DFT results

DFT (r2SCAN) run on cubic Zr3Ag [Pm-3m] finished: density of states N(E) averaged over approximately E_F ± 0.2 eV = 1.332 states/eV per atom, average Fermi velocity = 2.698 10⁵ m/s
DFT-PBEsol run on monoclinic Cr2TiS4 [C2/m], under uniaxial strain of -1% in the [001] direction finished: density of states N(E) averaged over approximately E_F ± 0.2 eV = 0.517 states/eV per atom, spin polarization near the Fermi level = 26.59 %, largest atomic spin magnetic moment = 2.393 μB, strain-induced change in total energy = 0.596 meV/atom, σ (uniaxial, tension positive) = -1.216 GPa
PBE+SOC run on rock-salt HgTe [Fm-3m] finished: density of states N(E) averaged over approximately E_F ± 0.2 eV = 0.546 states/eV per atom, average Fermi velocity = 6.914 10⁵ m/s
DFT-PBE run on rhombohedral Sn4P3 [R-3m], under uniaxial strain of +0.75% in the [11-20] direction finished: density of states N(E) averaged over approximately E_F ± 0.2 eV = 0.319 states/eV per atom, strain-induced change in total energy = 0.339 meV/atom, σ (uniaxial, tension positive) = 0.596 GPa
PW91 run on hexagonal close-packed Pd finished: density of states N(E) averaged over approximately E_F ± 0.2 eV = 2.468 states/eV per atom, average Fermi velocity = 2.252 10⁵ m/s, G_Hill = 38.72 GPa, VRH Young's modulus = 107.8 GPa, Poisson's ratio from the Hill-averaged bulk and shear moduli = 0.392, isotropic aggregate V_P = 4.345 km/s [experiment: Pd (Fm-3m): Poisson's ratio 0.39 (polycrystal, 295 K), longitudinal speed of sound 4.599 km/s (298 K, quasi-isotropic); Pd (fcc (A1), Fm-3m): shear modulus 43.44 GPa; Pd (fcc, Fm-3m): Young's modulus 121 GPa (293 K, dynamic)]
DFT-PBEsol run on cubic Nb6BiSb [Pm-3], -1.5% biaxial strain parallel to (001) (remark: doubtful) finished: density of states N(E) averaged over approximately E_F ± 0.2 eV = 0.441 states/eV per atom
revTPSS run on rhombohedral Mo2Ru3 [R-3m] finished: density of states N(E) averaged over approximately E_F ± 0.2 eV = 1.237 states/eV per atom
DFT-PBEsol run on orthorhombic PtNiSi2 [Pmn21], under uniaxial strain of +0.5% in the [010] direction finished: density of states N(E) averaged over approximately E_F ± 0.2 eV = 0.263 states/eV per atom, strain-induced change in total energy = 0.189 meV/atom, σ (uniaxial, tension positive) = 0.914 GPa